According to SevenNet-0 (machine-learned potential), YSc2In2N5 in Cm (-1% biaxial strain in the (001) plane) has a volume of 12.7 Å³/atom.
According to r2SCAN meta-GGA, B20 CoGe in P213 (at 8 GPa) (remark: without LO-TO splitting) has a highest zone-center phonon of 317 cm-1.
At the DFT (PBEsol) level, rhombohedral TaAgS3 in R3c shows an elastic Debye temperature of 201.8 K.
At the DFT (PBEsol) level, cubic Mn2Y2O7 in Fd-3m shows a lattice constant a of 9.855 Å, a density of 5.548 g/cm³, a mean distance to the nearest neighbour of 1.967 Å, a shortest distance from Y to its first shell of neighbours of 2.134 Å and a longest distance from Y to its first shell of neighbours of 2.134 Å. Experimentally, Mn2Y2O7 (Fd-3m) has a = 9.901 Å (powder).
According to DFT (PBE), monoclinic ordered Ge0.8Si0.2 in C2/m (remark: doubtful: the gap is so narrow that the bands may be inverted) has a hole mass (harmonic mean over directions) of 0.041 m_e.
According to DFT (PBE), an ultrathin sheet of SnTaSe4 has a work function of 5.21 eV.
At the PET-OMat-S (machine-learned potential) level, rhombohedral AlTlPAs in R3m shows a formation energy of -0.13 eV/atom.
According to MACE-MPA-0 (machine-learned potential), cubic lead monoxide in Fm-3m has a volume of 18.3 Å³/atom. Experimentally, PbO (P4/nmm) has a volume of 19.83 Å³/atom (295 K, diffraction).
According to DFT (PBEsol), trigonal V2YLaO6 in P-3m1 (ferromagnetic configuration) has a formation energy of -2.80 eV/atom.
At the DFT (PBEsol) level, Al6N5P in P3m1 (+1% biaxial strain in the (0001) plane) shows a density of states within about 0.4 eV of the Fermi level of 0.062 states/eV per atom, an energy relative to the unstrained cell of 2.317 meV/atom and a mean in-plane stress, positive in tension of 3.025 GPa.
At the DFT (PBE) level, orthorhombic Ni5Pt in Pmmm shows a formation energy of -0.02 eV/atom.
At the LAK level, spinel sodium molybdate (uniaxial strain ∥ [001]: -1%) (remark: doubtful) shows a hole mass (harmonic mean over directions) of 7.172 m_e.
At the r2SCAN meta-GGA level, Au3Ag2In2Sn3 in Pm (at 6 GPa) shows a longest distance from Sn to its first shell of neighbours of 3.680 Å and a change in volume of -6.996 %.
At the revTPSS level, rhombohedral PbSnSeTe in R3m (uniaxial strain ∥ [0001]: -2.4%) (remark: doubtful: the gap is so narrow that the bands may be crossed or inverted) shows a theoretical smallest direct gap of 0.143 eV.
At the DFT-LDA level, tetragonal Ni8CoMn3 in P4/mmm (shear strain of +3.38% between the [001] and [100] directions) shows a magnetic moment of 0.94 μB/atom.
According to CHGNet 0.3.0 (machine-learned potential), HfZr5N6 in C2/m has a volume of 12.2 Å³/atom.
At the HSEsol level, orthorhombic InSc2N3 in Immm (pressure: 6 GPa) shows a theoretical smallest direct gap of 2.816 eV.
According to r2SCAN meta-GGA, orthorhombic MnCo in Pmmn (remark: doubtful: it includes the strain energy of another functional's geometry) has a formation energy of 0.45 eV/atom.
At the DFT (PBE) level, rhombohedral Co8WTaTi2 in R3m ((0001) in-plane biaxial strain of +2%, no out-of-plane cell relaxation) (remark: doubtful) shows an energy relative to the unstrained cell of 14.77 meV/atom.
According to DFT (PBEsol), hexagonal gallium(III) nitride ((0001) in-plane biaxial strain of +1%, no out-of-plane cell relaxation) has an energy relative to the unstrained cell of 3.144 meV/atom and a mean in-plane stress, positive in tension of 4.526 GPa.
According to PW91, orthorhombic ordered Sn2.25Ge0.75O4 in C222 (remark: doubtful: it includes the strain energy of another functional's geometry) has a formation energy of -1.50 eV/atom.
At the SevenNet-0 (machine-learned potential) level, rhombohedral ordered LiTa0.5Nb0.5O3 in R-3 (uniaxial strain ∥ [0001]: -2.4%) shows an energy relative to the unstrained cell of 3.494 meV/atom and a uniaxial stress, positive in tension of -4.176 GPa.
According to r2SCAN meta-GGA, hexagonal Mn3CuScO8 in P6_3mc has a theoretical gap between filled and empty bands at the mesh's k-points, which can be wider than the band gap (0 if under 0.1 eV) of 0.38 eV.
At the GFN1-xTB (tight binding) level, wurtzite germanium carbide (pressure: 1.5 GPa) shows a volume of 12.3 Å³/atom.